- HfCoCuGa [No. 156]: DFT-r2SCAN formation energy -0.4 eV atom⁻¹
- LiZnPS4 [No. 80]: DFT-r2SCAN calculated bandgap 2.3 eV [expt.: LiZnPS4 (I-4): optical gap 3.38 eV (at an unstated temperature)]
- NaAlSe2 [No. 140]: DFT-r2SCAN D_calc 3.74 g/cc, cohesive energy 3.64 eV atom⁻¹
- Li2GeN2 [No. 14]: r²SCAN+rVV10 V/N 10 Å³/atom
- RbAlF4 [No. 127]: DFT-r2SCAN D_calc 3.81 g/cc, energy above the convex hull of competing phases -19 meV/atom, cohesive energy 4.96 eV atom⁻¹
- LaB3O6 [No. 5]: DFT-r2SCAN formation energy -2.9 eV atom⁻¹
- ordered CaBr0.5Cl1.5 [No. 24]: r²SCAN+rVV10 D_calc 2.81 g/cc, energy above the convex hull of competing phases 57 meV/atom, cohesive energy 4.26 eV atom⁻¹
- CsMnBi [No. 129]: DFT-r2SCAN V/N 37 Å³/atom
- Sr2TiO4 [No. 14]: DFT-r2SCAN high-frequency dielectric constant ε∞ (r2SCAN) 3.46 [expt.: Sr2TiO4 (I4/mmm): electronic permittivity 4.5 (powder, infrared reflectivity fit)]
- Cs2CuSb [C2/m]: DFT-r2SCAN formation energy -0.4 eV atom⁻¹
- Cs2(O2)(OH)·H2O [P1]: DFT-r2SCAN D_calc 3.64 g/cc, energy above the convex hull of competing phases 36 meV/atom, cohesive energy 3.34 eV atom⁻¹
- ZnFeBTe4O12 [No. 24]: r²SCAN+U V/N 15 Å³/atom
- H2SeO3 [P212121]: r²SCAN+D4 formation energy -0.9 eV atom⁻¹ [expt.: formation enthalpy -531.3 kJ/mol (298 K)]
- Gd2BeO4 [No. 62]: DFT-r2SCAN net spin moment 0.0 μB/atom
- Na5CuO2(CO3) [No. 25]: DFT-HSE06 net spin moment 0.0 μB/atom
- Mg2NiSn [No. 216]: DFT-r2SCAN D_calc 5.44 g/cc, energy above the convex hull of competing phases 217 meV/atom, cohesive energy 2.86 eV atom⁻¹, DOS at the Fermi level 0.33 per eV per atom
- Cs2Be2O3 [No. 199]: DFT-HSE06 formation energy -2.0 eV atom⁻¹
- CaMoO3 [No. 14]: r²SCAN+U bulk modulus B 181 GPa
- Ca3Y2Te6 [No. 166]: DFT-r2SCAN net spin moment 0.0 μB/atom
- Rb5Mn6F17 [Immm]: r²SCAN+U formation energy -3.0 eV atom⁻¹
- MgBe3SiC3 [No. 11], compare: mixture: DFT-PBEsol GGA-PBEsol atomic volume 8.45 Å³/atom, PBEsol formation energy -0.148 eV atom⁻¹
- tetragonal CuCr2O4 [No. 141]: DFT-r2SCAN largest atomic magnetic moment 2.30 Bohr magnetons, saturation magnetization 0.00 T, energy by which FM order is favored over the best competing order -1 meV per magnetic atom [expt.: ordered moment 2.61 μB (for Cr, the total of its ferrimagnetic and antiferromagnetic components, at 2 K, by neutron diffraction, on a powder), saturation moment per atom 0.071 μB (tetragonally distorted normal spinel)]
- KLi2Gd2As3 [No. 187]: DFT-r2SCAN net spin moment 1.8 μB/atom
- AgNiMoF6 [No. 146]: r²SCAN+U D_calc 4.99 g/cc, energy above the convex hull of competing phases 42 meV/atom